DFT results

r²SCAN+rVV10, harmonic run on baddeleyite-type lutetium oxyfluoride, element: F finished: lowest zone-center optical phonon frequency from r2SCAN (imaginary modes shown as negative) = 66 1/cm, highest q = 0 phonon frequency from the analytic part of the r2SCAN dynamical matrix = 644 1/cm, min. cell-doubling phonon freq. (r2SCAN, imaginary as negative) = 48 1/cm, r²SCAN minimum phonon frequency (negative if imaginary, otherwise set to 0) = 0 1/cm, highest lattice vibrational frequency from the r2SCAN meta-GGA = 659 1/cm, average phonon frequency (r2SCAN) = 296 1/cm
r²SCAN, harmonic run on Al3 Ni4 Ta1 in R-3m, No. 166 finished: lowest zone-center optical phonon frequency from r2SCAN (imaginary modes shown as negative) = 111 1/cm, highest q = 0 phonon frequency from the analytic part of the r2SCAN dynamical matrix = 328 1/cm, min. cell-doubling phonon freq. (r2SCAN, imaginary as negative) = 32 1/cm, r²SCAN minimum phonon frequency (negative if imaginary, otherwise set to 0) = 0 1/cm, highest lattice vibrational frequency from the r2SCAN meta-GGA = 350 1/cm, average phonon frequency (r2SCAN) = 205 1/cm
harmonic phonons (r²SCAN, with PBEsol+U's Born charges) run on gadolinium vanadate in I4_1/amd, No. 141 finished: lowest zone-center optical phonon frequency from r2SCAN (imaginary modes shown as negative) = 89 1/cm, highest q = 0 phonon frequency from the analytic part of the r2SCAN dynamical matrix = 905 1/cm, min. cell-doubling phonon freq. (r2SCAN, imaginary as negative) = 47 1/cm, r²SCAN minimum phonon frequency (negative if imaginary, otherwise set to 0) = 0 1/cm, highest lattice vibrational frequency from the r2SCAN meta-GGA = 958 1/cm, average phonon frequency (r2SCAN) = 378 1/cm; vs measured: highest zone-centre phonon = 884 cm⁻¹ (Raman)
r²SCAN, harmonic run on Cu3 Ge1 Pt4 in I4/mmm, No. 139 finished: lowest zone-center optical phonon frequency from r2SCAN (imaginary modes shown as negative) = 74 1/cm, highest q = 0 phonon frequency from the analytic part of the r2SCAN dynamical matrix = 220 1/cm, min. cell-doubling phonon freq. (r2SCAN, imaginary as negative) = -7 1/cm, highest lattice vibrational frequency from the r2SCAN meta-GGA = 231 1/cm
r²SCAN, harmonic run on δ-Pd2Al3 finished: lowest zone-center optical phonon frequency from r2SCAN (imaginary modes shown as negative) = 148 1/cm, highest q = 0 phonon frequency from the analytic part of the r2SCAN dynamical matrix = 342 1/cm, min. cell-doubling phonon freq. (r2SCAN, imaginary as negative) = 77 1/cm, r²SCAN minimum phonon frequency (negative if imaginary, otherwise set to 0) = 0 1/cm, highest lattice vibrational frequency from the r2SCAN meta-GGA = 370 1/cm, average phonon frequency (r2SCAN) = 212 1/cm
r²SCAN, harmonic run on YInS3 in P212121, element: In finished: lowest zone-center optical phonon frequency from r2SCAN (imaginary modes shown as negative) = 53 1/cm, highest q = 0 phonon frequency from the analytic part of the r2SCAN dynamical matrix = 329 1/cm, min. cell-doubling phonon freq. (r2SCAN, imaginary as negative) = 39 1/cm, r²SCAN minimum phonon frequency (negative if imaginary, otherwise set to 0) = 0 1/cm, highest lattice vibrational frequency from the r2SCAN meta-GGA = 353 1/cm, average phonon frequency (r2SCAN) = 186 1/cm
r²SCAN, harmonic run on perovskite yttrium scandate finished: lowest zone-center optical phonon frequency from r2SCAN (imaginary modes shown as negative) = 96 1/cm, highest q = 0 phonon frequency from the analytic part of the r2SCAN dynamical matrix = 667 1/cm, min. cell-doubling phonon freq. (r2SCAN, imaginary as negative) = 43 1/cm, r²SCAN minimum phonon frequency (negative if imaginary, otherwise set to 0) = 0 1/cm, highest lattice vibrational frequency from the r2SCAN meta-GGA = 705 1/cm, average phonon frequency (r2SCAN) = 340 1/cm
r²SCAN, harmonic run on Bi2SiO5 in Cmc21 finished: lowest zone-center optical phonon frequency from r2SCAN (imaginary modes shown as negative) = 55 1/cm, highest q = 0 phonon frequency from the analytic part of the r2SCAN dynamical matrix = 1032 1/cm, min. cell-doubling phonon freq. (r2SCAN, imaginary as negative) = 26 1/cm, r²SCAN minimum phonon frequency (negative if imaginary, otherwise set to 0) = 0 1/cm, highest lattice vibrational frequency from the r2SCAN meta-GGA = 1075 1/cm, average phonon frequency (r2SCAN) = 367 1/cm
r²SCAN, harmonic run on LiTi3O6 in C2/m finished: lowest zone-center optical phonon frequency from r2SCAN (imaginary modes shown as negative) = 106 1/cm, highest q = 0 phonon frequency from the analytic part of the r2SCAN dynamical matrix = 664 1/cm, min. cell-doubling phonon freq. (r2SCAN, imaginary as negative) = 45 1/cm, r²SCAN minimum phonon frequency (negative if imaginary, otherwise set to 0) = 0 1/cm, highest lattice vibrational frequency from the r2SCAN meta-GGA = 725 1/cm, average phonon frequency (r2SCAN) = 380 1/cm